First-principles data

| Crystal | Space group | System | Method | Remark | Result | experimental value |
|---|---|---|---|---|---|---|
| 2H-zinc(II) selenide | - | biaxial ε∥ = -1.5%, (0001) plane | PBEsol | - | mean atomic volume 22.0 A^3/atom | unstrained ZnSe (P63mc): volume = 22.39 Å³/atom (diffraction) |
| Zr10AlPb6Sn | P-31m | +2.25% uniaxial strain along [11-20], other dimensions held | r2SCAN | - | calculated band-gap energy 0.00 eV | - |
| ordered PbSe₀.₂Te₀.₈ | No. 12 | - | LDA | - | calculated Eg^dir 0.707 eV | - |
| CsNaCl2 | R-3m | +3% biaxial strain in the (0001) plane, other dimensions held | PBE | - | calculated band-gap energy 4.46 eV | - |
| AlB₃P₄ | No. 44 | - | PBE+D3(BJ) | - | ΔEf 0.25 eV per atom | - |
| PbHgTe2 | R-3m | - | rSCAN | - | ΔEf -0.24 eV per atom | - |
| Ti₂NiSi₆ | No. 71 | - | PBE | - | ΔEf -0.28 eV per atom | - |
| W₄Ag | No. 87 | - | EAM (force field) | without LO-TO splitting | highest Γ-point phonon frequency 214 cm⁻¹ | - |
| pirquitasite (silver zinc tin sulfide) | No. 82 | - | r2SCAN | - | lattice parameter along the a axis 5.818 Å; lattice parameter c 10.86 Å; D_calc 4.770 g cm⁻³; average nearest-neighbor distance 2.402 Å; shortest interatomic distance involving Sn 2.420 Å | a = 5.786, c = 10.829 Å (pirquitasite, X-ray diffraction), density = 4.822 g/cm³ (pirquitasite, calculated from X-ray cell, X-ray diffraction) |
| Hf2TiN3 | Immm | - | PBEsol | - | lattice parameter along the a axis 3.125 Å; unit cell dimension b 4.412 Å; lattice parameter c 9.353 Å; D_calc 11.51 g cm⁻³; average nearest-neighbor distance 2.193 Å; minimum distance from Ti to its nearest neighbors 2.194 Å | - |
| La₂FeScO₆ | No. 148 | - | r2SCAN | - | maximum site-projected spin moment 4.106 μB | - |
| cubic SrHfO3 | Pm-3m | - | GW (G0W0 from LDA) | - | calculated band-gap energy 5.79 eV | band gap = 6.1 eV (cubic perovskite) |
| Ni₅Te₈ | No. 164 | - | PBEsol | doubtful: it includes the strain energy of another functional's geometry | ΔEf -0.25 eV per atom | - |
| HfS2 | P-3m1 | on the lattice of HfSe2 | PBE+D3(BJ) | - | elastic constant C33 9.14 GPa; elastic constant C44 5.22 GPa | - |
| Li₄Au₃Cu₃Ge₂ | No. 8 | biaxial ε∥ = +2.4%, (010) plane | PBE | - | average DOS within approximately ±0.4 eV of the Fermi level 0.315 states/eV per atom; ⟨σ∥⟩ (tension positive) 2.678 GPa | - |
| TaSbO₅ | No. 107 | at p = 5 GPa | r2SCAN | doubtful | direction-averaged hole mass mh (harmonic mean) 1.435 mₑ | - |
| Ga₃BAs₄ | No. 215 | - | PBEsol+D3 | - | G_VRH 51.62 GPa; E_VRH 128.1 GPa; elastic constant C11 131.8 GPa; elastic constant C12 57.44 GPa; elastic constant C44 64.31 GPa | - |
| ordered Ca₀.₅Sr₀.₅SnO₃ | No. 123 | - | HSE06@PBE | - | calculated Eg^dir 3.410 eV | - |
| ordered Sc₀.₈Al₀.₂N | No. 71 | - | HSE06 | - | calculated Eg^dir 1.856 eV | - |
| Sc₃GaO₆ | No. 146 | - | PBE0 | - | calculated Eg^dir 7.088 eV | - |
| tungsten disulphide | - | two-dimensional crystal, +1.6% in-plane uniaxial strain perpendicular to the shortest lattice vector | Stillinger-Weber (force field) | without LO-TO splitting | highest Γ-point phonon frequency 486 cm⁻¹ | - |
| CsKGe2Cl6 | P4/mmm | - | PBEsol | - | mean atomic volume 27.9 A^3/atom | - |
| ordered HfS₀.₅SeTe₀.₅ | No. 156 | applied [112̄0]–[0001] shear of +3.38% | PBE+D3(BJ) | doubtful | average DOS within approximately ±0.2 eV of the Fermi level 0.196 states/eV per atom | - |
| ordered CsSnBr₁.₅I₁.₅ | No. 47 | biaxial ε∥ = -1.5%, (001) plane | LDA | - | ⟨σ∥⟩ (tension positive) -1.032 GPa | - |
| RuAsSb | Pmn21 | - | PBEsol | - | B0 148 GPa | - |
| TiPdSi₄ | No. 38 | with the lattice vectors of TiNiSi₄ | PBEsol | - | average DOS within approximately ±0.2 eV of the Fermi level 0.559 states/eV per atom | - |
| ZrPdSn | F-43m | +1.5% biaxial strain in the (111) plane | MACE-MPA-0 (machine-learned potential) | - | mean atomic volume 22.1 A^3/atom | unstrained ZrPdSn (F-43m): volume = 21.05 Å³/atom (diffraction) |
| trititanium aluminide | No. 225 | - | MACE-MPA-0 (machine-learned potential) | - | mean atomic volume 16.2 A^3/atom | Ti3Al (P63/mmc): volume = 16.72 Å³/atom (300 K, diffraction) |
| Pb3S2Se | Cm | - | PET-OMAD-S (machine-learned potential) | doubtful | mean atomic volume 26.6 A^3/atom | - |
| Hg₃SbAs | No. 67 | at p = 1.5 GPa | PBEsol | - | average DOS within approximately ±0.2 eV of the Fermi level 0.359 states/eV per atom | - |
| ZrGeSi₂O₈ | No. 12 | - | rigid-ion Morse (force field) | - | mean atomic volume 9.6 A^3/atom | - |
| CSi₃ | No. 156 | - | PET-MAD-S 1.6 (machine-learned potential) | - | B0 114 GPa | - |